formula & symmetry & theory & theoretical band gap [eV] & observed \\
\hline
Zr7Se2S12 & P-3 & r2SCAN+rVV10 & 1.07 & - \\
magnetoplumbite-type PbAl12O19 & - & DFT-r2SCAN & 5.11 & - \\
BeZnSi2As4 & I-42m & DFT-HSE06 & 1.16 & - \\
Zn3Al2Ge3P8 & I-43m & DFT-HSE06 & 1.42 & - \\
Sr8O7(O2) & Pmma & DFT-r2SCAN & 3.67 & - \\
BaLaSc6Au8Ge8 & P3 & DFT-r2SCAN & 0.00 & - \\
Mg3Ti13C8 & Pm-3m & DFT-r2SCAN & 0.00 & - \\
KCu3WS4 & P21 & DFT-HSE06 & 0.91 & - \\
Ba3AlHO4 & Pnma & DD-RSH-CAM with spin-orbit coupling & 6.42 & - \\
RhCu2Be3 & P-3m1 & DFT-r2SCAN & 0.00 & - \\
LiAc2NbO6 & P21/c & DFT-HSE06 & 5.06 & - \\
zircon-type LuVO4 & I41/amd & DFT-HSE06 & 4.48 & band gap = 3.79 eV (normal-incidence reflectance maximum) \\
CaHfN2 & R-3m & DFT-HSE06 & 1.46 & - \\
Sc2OsSi & F-43m & DFT-HSE06 & 0.47 & - \\
Bi2S3 & R-3m & HSE06 with spin-orbit coupling & 0.85 & Bi2S3 (phase not stated): band gap = 1.3 eV (direct, approximate) \\
Mg3N6Te2 & C2/m & HSE06 with spin-orbit coupling & 2.77 & - \\